| Formula | Space group | Theory | Remark | Result | observed |
|---|---|---|---|---|---|
| KLiNp2Se4 | Cmcm | r2SCAN+rVV10 | - | energy above the convex hull 6 meV/atom; atomization energy per atom 4.64 eV atom⁻¹; mass density 6.28 g cm⁻³; formation energy per atom including spin-orbit coupling -1.694 eV atom⁻¹ | - |
| orthorhombic Ba4Pd3Si | Pmm2 | r²SCAN | - | average volume per atom 31.7 A^3/atom | - |
| double perovskite Ca2InNbO6 | - | r²SCAN | - | average volume per atom 12.5 A^3/atom | volume 12.52 Å³/atom (diffraction) |
| tetragonal HfMnSi | P4/nmm | r²SCAN | - | ρλ product along the least favorable axis 43.3 ×10⁻¹⁶ Ω m² | - |
| Y2CoAl | P4/mmm | r²SCAN | - | real part of the dielectric function at 633 nm 7.7; dielectric loss factor ε″ at 633 nm wavelength 21 | - |
| Ag5Au6Ge | Immm | r²SCAN | metallic, and in good metals electrons carry most of the heat | Pugh's ratio B/G 6.39; longitudinal wave velocity 3.22 km s⁻¹; transverse acoustic velocity 1.16 km s⁻¹; average acoustic velocity 1.32 km s⁻¹; characteristic Debye temperature Θ 151 K; κ_min 0.46 W/m-K | - |
| BaSbO2I | Cmcm | r2SCAN+rVV10 | - | per-atom electron population of the occupied O(2p) states 5.1; barycentre of the filled part of the O 2p band referenced to the valence band edge E_v -3.15 eV; per-atom electron population of the occupied I(5p) states 5.7; barycentre of the filled part of the I 5p band referenced to the valence band edge E_v -1.74 eV | - |
| YAcCu2Ge2 | P-3m1 | r²SCAN | - | reflectivity (450 nm) 38 %; reflectivity (550 nm) 46 %; reflectivity (633 nm) 54 %; reflectivity (650 nm) 54 % | - |